Simulation summary

Na4CsH5 (R-3m, no. 166) / PET-MAD-S 1.6 (machine-learned potential) / C44: 17.37 GPa / isotropic Poisson ratio (VRH): 0.147 / longitudinal sound speed in the polycrystalline material: 4.116 km/s / speed of sound (shear waves, polycrystal): 2.648 km/s / Debye temperature ΘD from the average sound velocity: 336.6 K
PbBiPO6 (P312, no. 149) / SevenNet-0 (machine-learned potential) / C44: 34.59 GPa / isotropic Poisson ratio (VRH): 0.347 / longitudinal sound speed in the polycrystalline material: 4.684 km/s / speed of sound (shear waves, polycrystal): 2.266 km/s / Debye temperature ΘD from the average sound velocity: 313.8 K
Mn4HgGaC2 (P-6m2, no. 187) / MACE-MPA-0 (machine-learned potential) / C44: 58.83 GPa / isotropic Poisson ratio (VRH): 0.255 / longitudinal sound speed in the polycrystalline material: 4.910 km/s / speed of sound (shear waves, polycrystal): 2.817 km/s / Debye temperature ΘD from the average sound velocity: 408.1 K
YCu2Ga2 (P4/nmm, no. 129) / SevenNet-0 (machine-learned potential) / C44: 24.39 GPa / isotropic Poisson ratio (VRH): 0.404 / longitudinal sound speed in the polycrystalline material: 4.187 km/s / speed of sound (shear waves, polycrystal): 1.679 km/s / Debye temperature ΘD from the average sound velocity: 219.3 K
Be2Zn5S7 (R3m, no. 160) / PET-OMAD-S (machine-learned potential) / C44: 32.74 GPa / isotropic Poisson ratio (VRH): 0.295 / longitudinal sound speed in the polycrystalline material: 5.855 km/s / speed of sound (shear waves, polycrystal): 3.156 km/s / Debye temperature ΘD from the average sound velocity: 401.8 K
FeIrPdMn (I-4m2, no. 119) / PET-OMat-S (machine-learned potential) / C44: 102.9 GPa / isotropic Poisson ratio (VRH): 0.202 / longitudinal sound speed in the polycrystalline material: 4.030 km/s / speed of sound (shear waves, polycrystal): 2.462 km/s / Debye temperature ΘD from the average sound velocity: 337.9 K
V2Si5C7 (R3m, no. 160) / PET-OMat-S (machine-learned potential) / C44: 71.31 GPa / isotropic Poisson ratio (VRH): 0.268 / longitudinal sound speed in the polycrystalline material: 9.821 km/s / speed of sound (shear waves, polycrystal): 5.527 km/s / Debye temperature ΘD from the average sound velocity: 827.6 K
Sc5Ag4Sn (P4/mmm, no. 123) / PET-OMat-S (machine-learned potential) / C44: 41.18 GPa / isotropic Poisson ratio (VRH): 0.374
TiScBr6 (R-3) / SevenNet-l3i5 (machine-learned potential) / C44: 22.51 GPa / isotropic Poisson ratio (VRH): 0.165 / longitudinal sound speed in the polycrystalline material: 3.190 km/s / speed of sound (shear waves, polycrystal): 2.020 km/s / Debye temperature ΘD from the average sound velocity: 214.8 K
MnAu4Zn3 (I4/mmm, no. 139) / MACE-MPA-0 (machine-learned potential) / C44: 46.07 GPa / isotropic Poisson ratio (VRH): 0.422 / longitudinal sound speed in the polycrystalline material: 3.292 km/s / speed of sound (shear waves, polycrystal): 1.208 km/s / Debye temperature ΘD from the average sound velocity: 161.0 K
MgIrNiIn (F-43m, no. 216) / r2SCAN / C44: 92.42 GPa / isotropic Poisson ratio (VRH): 0.389
CoPd2Zn (P4mm, no. 99) / MACE-MPA-0 (machine-learned potential) / C44: 94.14 GPa / isotropic Poisson ratio (VRH): 0.359 / longitudinal sound speed in the polycrystalline material: 4.583 km/s / speed of sound (shear waves, polycrystal): 2.148 km/s / Debye temperature ΘD from the average sound velocity: 299.3 K
ZrSiSe4 (I41/a, no. 88) / SevenNet-l3i5 (machine-learned potential) / C44: 21.68 GPa / isotropic Poisson ratio (VRH): 0.350 / longitudinal sound speed in the polycrystalline material: 4.714 km/s / speed of sound (shear waves, polycrystal): 2.262 km/s / Debye temperature ΘD from the average sound velocity: 266.6 K
CaAgBi (P4/nmm, no. 129) / PET-OMat-S (machine-learned potential) / C44: 11.46 GPa / isotropic Poisson ratio (VRH): 0.325 / longitudinal sound speed in the polycrystalline material: 2.878 km/s / speed of sound (shear waves, polycrystal): 1.464 km/s / Debye temperature ΘD from the average sound velocity: 161.5 K [observed: CaAgBi (P63mc): Debye temperature = 185 K (single crystal, calorimetric, low-temperature Cp/T fit with T^3 and T^5 terms)]
LiFeHfZrO6 (R3, no. 146) / PET-OMat-S (machine-learned potential) / C44: 56.05 GPa / isotropic Poisson ratio (VRH): 0.304 / longitudinal sound speed in the polycrystalline material: 5.853 km/s / speed of sound (shear waves, polycrystal): 3.107 km/s / Debye temperature ΘD from the average sound velocity: 455.3 K
VCrGaC (P-3m1) / MACE-MPA-0 (machine-learned potential) / C44: 84.33 GPa / isotropic Poisson ratio (VRH): 0.280 / longitudinal sound speed in the polycrystalline material: 6.528 km/s / speed of sound (shear waves, polycrystal): 3.611 km/s / Debye temperature ΘD from the average sound velocity: 528.2 K
ScPd5Sb (P4/mmm, no. 123) / PET-MAD-S 1.6 (machine-learned potential) / C44: 63.68 GPa / isotropic Poisson ratio (VRH): 0.334 / longitudinal sound speed in the polycrystalline material: 4.449 km/s / speed of sound (shear waves, polycrystal): 2.222 km/s / Debye temperature ΘD from the average sound velocity: 287.4 K
MgTa3Fe8 (R3m, no. 160) / MACE-MPA-0 (machine-learned potential) / C44: 61.30 GPa / isotropic Poisson ratio (VRH): 0.334 / longitudinal sound speed in the polycrystalline material: 5.084 km/s / speed of sound (shear waves, polycrystal): 2.538 km/s / Debye temperature ΘD from the average sound velocity: 358.2 K
Ag8Ga (I4/mmm, no. 139), cell parameters taken from Ag8Pb / PET-OMat-S (machine-learned potential) / C44: 20.62 GPa / isotropic Poisson ratio (VRH): 0.378 / longitudinal sound speed in the polycrystalline material: 2.840 km/s / speed of sound (shear waves, polycrystal): 1.259 km/s / Debye temperature ΘD from the average sound velocity: 158.3 K
Mg3La4Ge (P4/mmm, no. 123) / PET-OMAD-S (machine-learned potential) / C44: 26.99 GPa / isotropic Poisson ratio (VRH): 0.343
Pt2ZnPb2 (P-3m1, no. 164), cell parameters taken from Pt2ZnGa2 / PET-OMat-S (machine-learned potential) / C44: 55.47 GPa / isotropic Poisson ratio (VRH): 0.447
Ti2Ir2Co2ZnAl (P-4m2) / SevenNet-0 (machine-learned potential) / C44: 61.49 GPa / isotropic Poisson ratio (VRH): 0.417 / longitudinal sound speed in the polycrystalline material: 4.813 km/s / speed of sound (shear waves, polycrystal): 1.811 km/s / Debye temperature ΘD from the average sound velocity: 255.8 K
BaGeV2O8 (P-3m1) / CHGNet 0.3.0 (machine-learned potential) / C44: 15.93 GPa / isotropic Poisson ratio (VRH): 0.330 / longitudinal sound speed in the polycrystalline material: 4.885 km/s / speed of sound (shear waves, polycrystal): 2.463 km/s / Debye temperature ΘD from the average sound velocity: 326.1 K
BaCa2InO4F (I4/mcm, no. 140) / SevenNet-0 (machine-learned potential) / C44: 38.80 GPa / isotropic Poisson ratio (VRH): 0.275 / longitudinal sound speed in the polycrystalline material: 5.218 km/s / speed of sound (shear waves, polycrystal): 2.907 km/s / Debye temperature ΘD from the average sound velocity: 387.9 K